Computed values

Task: estimate the PET-OMAD-S (machine-learned potential) result for MoZnSb (I4mm).
Answer: shear modulus (Hill average) 79.86 GPa, Young's modulus (Hill average) 201.9 GPa, elastic constant C11 208.8 GPa, elastic constant C12 125.7 GPa, elastic constant C13 92.33 GPa and elastic constant C33 245.4 GPa

Task: estimate the HSE result for AgPtIn<sub>2</sub> (#123) (remark: without LO-TO splitting).
Answer: top optical phonon 165 cm-1

Q: What does rev-vdW-DF2 give for SnHfScN (#164)?
A: The energy of formation is -1.29 eV/atom.

Task: estimate the HISS result for Al<sub>4</sub>TaSc (#216).
Answer: density of states within about 0.2 eV of the Fermi level 0.146 states/eV per atom

Task: estimate the MS-B86bl result for Hg<sub>3</sub>Pt<sub>2</sub>Sr (#191).
Answer: volume 22.7 Å³/atom

Q: What does r²SCAN give for Zr<sub>2</sub>Sc<sub>8</sub>CdMg (#139) (remark: without LO-TO splitting)?
A: The top optical phonon is 266 cm-1.

Q: What does r²SCAN give for Al<sub>2</sub>AsSb (#160) (+1% uniaxial deformation along [11-20]) (remark: without LO-TO splitting)?
A: The top optical phonon is 360 cm-1.

Task: estimate the RPA@r2SCAN result for Zr<sub>2</sub>TiHfN (#47).
Answer: energy of mixing from Hf2Zr2N and Ti2Zr2N in the P4/mmm structure -7.052 meV/atom

Task: estimate the MN15-L result for RbNaS (#131).
Answer: mean electron mass 0.35 m_e

Q: What does PET-OMAD-S (machine-learned potential) give for Cu<sub>4</sub>PtRh (#123)?
A: The shear modulus (Hill average) is 45.10 GPa, the Young's modulus (Hill average) is 124.7 GPa, the elastic constant C11 is 276.1 GPa, the elastic constant C12 is 128.0 GPa, the elastic constant C13 is 176.4 GPa and the elastic constant C33 is 168.7 GPa.

Task: estimate the GGA-PBEsol result for Al<sub>2</sub>Fe<sub>7</sub> (#164) ((0001) biaxial strain, ε<sub>∥</sub> = +3.6%, ε<sub>⊥</sub> = 0).
Answer: lowest optical phonon at the zone centre (negative if imaginary) 109.5 cm⁻¹

Task: estimate the HSE result for Ga<sub>3</sub>InAu<sub>4</sub>Hf<sub>4</sub> (#215).
Answer: volume 20.7 Å³/atom

Q: What does B3LYP give for AlGaO2 (Cc)?
A: The computed band gap is 4.08 eV.

Task: estimate the PET-OMAD-S (machine-learned potential) result for V<sub>3</sub>NbTa<sub>2</sub> (#166).
Answer: volume 15.4 Å³/atom

Task: estimate the r²SCAN result for GaZr<sub>2</sub>P (#166).
Answer: energy of formation -1.06 eV/atom

Experiment gives AlAg (R-3m) a volume of 17.18 Å³/atom (diffraction).
Q: What does BEEF-vdW give for AlAg (#67)?
A: The volume is 17.3 Å³/atom.